DFT results

monoclinic CaYCrTcO6 (P2_1) by r²SCAN+U => mass per unit volume 5.51 g/cm³, energy relative to competing phases 15 meV per atom
triclinic PbMo4Re2Se2S6 (P-1) by r²SCAN => calculated E_gap 1.09 eV
trigonal Si7P9H3 (P3) by r²SCAN => cell volume per atom 22.9 Å³/atom
ScCo4In (F-43m) by r²SCAN => formation energy per atom -0.18 eV atom⁻¹
rhombohedral GaSbTe (R-3m) by r²SCAN+rVV10 => bulk modulus K 24 GPa
rhombohedral Pd3H2 (R-3c) by r²SCAN => bulk modulus K 134 GPa
orthorhombic CaSiN2 (P2_12_12_1), temperature: 300 by Boltzmann equation in PET-MAD, on a structure that the potential relaxed and DFT didn't => orientationally averaged κ_ph at T = 300 K from the BTE with MLIP force constants 7.10 W/(m K), maximum directional lattice thermal conductivity κ_lat at T = 300 K (BTE with MLIP force constants) 8.09 W/(m K), lattice thermal conductivity along the least conductive direction at 300 K (BTE, machine-learned potential) 6.30 W/(m K), ratio of maximum to minimum directional lattice thermal conductivity at 300 K from the Boltzmann transport equation with a machine learning interatomic potential 1.29, directionally averaged lattice thermal conductivity κ_L of the isotopically pure crystal at 300 K from the phonon BTE with an ML potential 7.15 W/(m K), average fractional linewidth Γ/ω at T = 300 K from the phonon BTE with an ML potential 1.52 %
orthorhombic Zr2Nb2MoN6 (Amm2), ISPIN = 1 by r²SCAN => cell volume per atom 11.6 Å³/atom
hexagonal RaNiO3 (P6_3/mmc), temperature: 300 by HSE06 => phonon thermal conductivity in the direction of highest conductivity at 300 K from HSE06 Boltzmann transport calculations 56.39 W/(m K), direction-averaged LTC in the isotopically pure limit at 300 K (phonon BTE at the HSE06 level) 21.79 W/(m K), 4ph share of the total scattering rate of heat-carrying phonons at 300 K (HSE06 phonon BTE) 15.7 %, mean free path above which phonons carry half of the heat at 300 K (Boltzmann transport, HSE06) 32.5 nm, κ_lat (a axis, 300 K, HSE06 BTE) 1.78 W/(m K), κ_lat along the b axis at 300 K from the phonon Boltzmann equation in HSE06 1.78 W/(m K)
LiUN2 (I41/amd) by r²SCAN => magnetic moment 0.00 μ_B/atom
rhombohedral HfTaCN (R-3m) by r²SCAN, for the best-conducting or the mean polarisation (remark: above a zero of ε1 at 2.83 eV that is too damped to count) => lowest plasmon energy for the electric field along the most conductive direction or averaged over directions 23.16 eV
ScMoC2 (P63/mmc), (11-28) surface by r²SCAN => work function Φ 3.87 eV
trigonal Pb3Se2S (P-3m1) by r²SCAN+rVV10 => bulk modulus K 56 GPa
cubic ZnBe3Se4 (P-43m), temperature: 300 by Boltzmann equation in PET-MAD, on a structure that the potential relaxed and DFT didn't => ratio of coherences' conductivity κ_C to total lattice thermal conductivity at 300 K (Boltzmann equation, machine-learned force field) 0.80 %, four-phonon scattering rate normalized to the total rate for heat-carrying phonons at 300 K (BTE with MLP force constants) 6.3 %, MFP below which phonons contribute 50% of κ_lat at 300 K (ML potential, BTE) 150.8 nm, κ_L along a at 300 K (MLIP, BTE) 31.29 W/(m K), MLIP-BTE κ_l ∥ b at 300 K 31.29 W/(m K), lattice thermal conductivity along the c axis at 300 K (BTE, MLIP) 31.29 W/(m K)
zinc-blende InP (F-43m) by r²SCAN => mass per unit volume 4.70 g/cm³, cohesive energy E_c 3.27 eV atom⁻¹ [observed: density 4.79 g/cm³ (cubic), cohesive energy 159 kcal/mol (zincblende)]
rhombohedral RbB2AsO6(0001) (R-3) by r²SCAN => surface energy 0.46 J m-2
HgZn2Se3 (Cmc21) by r²SCAN => bulk modulus K 60 GPa
GeWO4 (Cmmm) by r²SCAN+U => mass per unit volume 8.51 g/cm³, energy relative to competing phases 15 meV per atom
cubic Cs2Ni2W3O12 (P2_13) by r²SCAN+U => mass per unit volume 5.91 g/cm³, energy relative to competing phases 31 meV per atom
W3Tc (Fm-3m), (221) surface by r²SCAN => surface energy 3.46 J m-2
tetragonal BAs (P4_2/mnm) by r²SCAN => formation energy per atom 0.03 eV atom⁻¹
orthorhombic Li2Ti3Pd2AuInAl2 (Imm2) by B3LYP => high-frequency dielectric constant ε_∞ 23.39, min ω_opt(Γ) 89 1/cm, highest zone-centre vibrational frequency including the LO shift 427 1/cm
orthorhombic TaB (Pnma) by r²SCAN => cell volume per atom 11.2 Å³/atom [observed: TaB (Cmcm): volume 11.21 Å³/atom (diffraction)]
CaZnTaN3 (Cc) by HSE06 (remark: without LO-TO splitting) => ω_max(Γ) 886 1/cm
orthorhombic Rb2NaSbSe2S2 (Fmm2) by r²SCAN+rVV10 => min ω_opt(Γ) 49 1/cm, highest zone-centre vibrational frequency including the LO shift 372 1/cm, mean wavenumber of the polar vibrational modes 86 1/cm
orthorhombic Co3B (Cmcm) by r²SCAN => mass per unit volume 8.48 g/cm³, energy relative to competing phases 47 meV per atom, cohesive energy E_c 5.19 eV atom⁻¹, DOS at E_F 0.80 per eV per atom [observed: Co3B (orthorhombic, Pnma): density 8.13 g/cm³]
Rh2Ge (Fm-3m), (210) surface by r²SCAN => surface energy 1.65 J m-2
trigonal Ca2Mg(CO3)3 (P31c) by DD-r²SCANH => excess of the smallest direct bandgap over the fundamental bandgap at the DD-r2SCANH level 0.50 eV
orthorhombic VWO5 (Pmn2_1) by r²SCAN+U => cell volume per atom 12.9 Å³/atom
2H-LiTaS2 (P6_3/mmc) by r²SCAN => mass per unit volume 6.67 g/cm³, energy relative to competing phases -48 meV per atom, cohesive energy E_c 5.31 eV atom⁻¹
monoclinic Ag4AsPS6 (Cm) by r²SCAN => cell volume per atom 21.7 Å³/atom
2H-GaP, temperature: 300, mass of: P, mass: 74.9 by Boltzmann equation in the hybrid HSE06, with P's mass set to 74.9 => wave-like tunneling fraction of κ_L at 300 K from the HSE06 Boltzmann transport equation with one element's atomic mass altered 0.06 %, HSE06-BTE ratio of four-phonon to total scattering for heat-conducting modes at T = 300 K, with the mass of one atomic species altered 8.9 %, MFP above which phonons carry half of the heat at 300 K (HSE06 Boltzmann transport, mass of one element altered) 161.5 nm, a-axis phonon thermal conductivity κ_ph at T = 300 K from HSE06 Boltzmann transport with one element's mass artificially changed 53.73 W/(m K), lattice thermal conductivity along the b axis at 300 K from the Boltzmann transport equation in HSE06 with the atomic mass of one element changed 53.73 W/(m K), lattice thermal conductivity along the c axis at 300 K (BTE, HSE06) with the atomic mass of one element altered 51.35 W/(m K)